Simulation summary

- 4H-ZnS, under biaxial strain of +1% in the (11-20) plane: G0W0+BSE reflectance at 589 nm 19.27 %, refractive index at 589 nm 2.565; vs expt.: unstrained ZnS (phase not stated): refractive index = 2.3 (approximate)
- MgSc2N (space group No. 194), under biaxial strain of -1.5% in the (0001) plane: MACE-MPA-0 (machine-learned potential) energy relative to the unstrained cell 5.041 meV/atom, mean in-plane stress, positive in tension -3.049 GPa
- Rb2Ag2ZrSe4 (space group No. 21): HSE06 theoretical smallest direct gap 3.020 eV, median energy of the optical transitions 6.193 eV
- Na2SeO4 (space group Cmcm), -1.5% uniaxial strain along [010]: LDA hole mass (harmonic mean over directions) 2.977 m_e
- SrC2 (space group No. 2): PBEsol lowest optical phonon at the zone centre (negative if imaginary) 204.3 cm⁻¹
- CrPtF6 (space group No. 2), opposite spins on successive (010) layers: r2SCAN largest spin moment on one atom 2.739 μB
- In5As3S3 (space group No. 25): PBE0 theoretical smallest direct gap 1.639 eV
- BeHgMgS3 (space group Imm2): PBEsol mean electron mass 0.20 m_e
- C18H10Cl2O2S2 (space group No. 2), under uniaxial strain of -1.5% in the [100] direction: PET-OMAD-S+D3(BJ) (machine-learned potential) volume 10.5 Å³/atom; vs expt.: unstrained C18H10Cl2O2S2 (P-1): volume = 11.20 Å³/atom (130 K, diffraction)
- UCo4Sn (space group No. 216): r2SCAN volume 13.6 Å³/atom
- ZrTeF2 (space group No. 59), constrained to the ThTeF2 lattice: r2SCAN theoretical smallest direct gap 0.346 eV
- AuGaGeSe4 (space group No. 82): vdW-DF-C09 elastic constant C13 34.93 GPa, elastic constant C33 59.72 GPa, elastic constant C44 25.35 GPa, Poisson's ratio (Hill average) 0.300, longitudinal speed of sound in a polycrystal 3.324 km/s, transverse speed of sound in a polycrystal 1.775 km/s